Computed values

WC predicts that HgInAlTe4 in I-4 (remark: doubtful: it includes the strain energy of another functional's geometry) has an enthalpy of formation of -0.30 eV atom⁻¹. LDA gives AlBN₂ in R3m ([0001] axis strained uniaxially by +1.6%) a strain energy per atom of 4.200 meV/atom and a σ (uniaxial, tension positive) of 10.44 GPa. LDA gives silver zirconium chloride (Ag₂ZrCl₆) in R3̄ (biaxial ε_∥ = -2%, (0001) plane) an average volume per atom of 22.0 Å3/atom. GGA-PBEsol predicts that Au₅Ag intermetallic in P6̄2m has an ab-plane electron-phonon resistivity at 300 K of 3.249 μΩ-cm, a c-axis electron-phonon resistivity at 300 K of 3.416 μΩ-cm, an electron-phonon coupling strength λ of 0.199 and an electron mean free path at 300 K of 28.39 nm. r²SCAN predicts that Ta₃MoSiP₃ in Amm2 has an enthalpy of formation of -0.75 eV atom⁻¹. HSE06 gives GaAlAsBi in P3m1 (remark: doubtful: it includes the strain energy of another functional's geometry) an enthalpy of formation of -0.22 eV atom⁻¹. GGA-PBEsol gives Ti5MoC3N3 in P3m1 an enthalpy of formation of -1.25 eV atom⁻¹. HSE06 predicts that vanadium germanide (VGe₂) in Fddd has an enthalpy of formation of -0.14 eV atom⁻¹. HSE06 gives CsK₂At₃ in P3̄m1 an average volume per atom of 53.7 Å3/atom. r²SCANh gives niobium ruthenium phosphide (NbRuP) in F4̄3m an average volume per atom of 16.3 Å3/atom. GGA-PBEsol predicts that K₂Lu₄TaNbO₁₂ in Cm has an enthalpy of formation of -3.08 eV atom⁻¹. mTASK gives calcium platinum phosphide (CaPtP) in P6₃/mmc a theoretical band-gap energy of 0.00 eV. r²SCAN+rVV10 gives YCu2Si2 in I4/mmm an enthalpy of formation of -0.65 eV atom⁻¹. r²SCAN gives LaTiPt₂Zn intermetallic in I4̄m2 (biaxial ε_∥ = +1.5%, (100) plane) (remark: without LO-TO splitting) a highest-frequency Γ mode without LO–TO splitting of 224 1/cm. GGA-PBEsol gives cadmium titanium bromide (CdTiBr₆) in R3̄ an enthalpy of formation of -1.15 eV atom⁻¹. HSE06 predicts that fergusonite LaNbO₄ has a theoretical band-gap energy of 5.37 eV. Experimentally, it has a band gap of 4.35 eV (monoclinic fergusonite, powder, UV-vis diffuse reflectance). HSE06 gives chromium tungsten antimonide (CrW₃Sb₈) in P422 (remark: not the ground state; doubtful) an average volume per atom of 21.2 Å3/atom. r²SCAN gives magnesium zinc cadmium sulfide (Mg₂Zn₂CdS₅) in Cm an enthalpy of formation of -1.22 eV atom⁻¹. GGA-PBEsol gives barium copper indium sulfide (BaCu₂InS₄) in I4̄2m an average volume per atom of 21.4 Å3/atom. HSE06 predicts that Na2CdCl2Br2 in I4/mmm has a lowest zone-centre optic mode frequency (negative when imaginary) of -83.65 1/cm. r²SCAN gives magnesium lithium tin telluride (MgLi₂SnTe₄) in I4̄ (pressure: 3 GPa) (remark: without LO-TO splitting) a highest-frequency Γ mode without LO–TO splitting of 380 1/cm. r²SCAN predicts that lead bismuth oxide (Pb₄Bi₂O) in I4/mmm (at the lattice parameters of Ca₄Bi₂O) has a lowest zone-centre optic mode frequency (negative when imaginary) of -177.6 1/cm. SevenNet-l3i5 (machine-learned potential) gives cesium rubidium zinc iodide (CsRbZn₂I₆) in Cm an aggregate shear-wave velocity V_S of 0.847 km s⁻¹ and an elastic-constant Debye temperature T_D of 76.03 K. r²SCAN predicts that AlInV2O8 in C2/m has a density of 4.241 g cm⁻³, a mean nearest-neighbour distance of 1.760 Å, a unit-cell parameter a of 8.279 Å, a b lattice parameter of 5.598 Å, a c-axis lattice parameter of 6.280 Å and an angle β between the conventional lattice vectors a and c of 90.11 deg.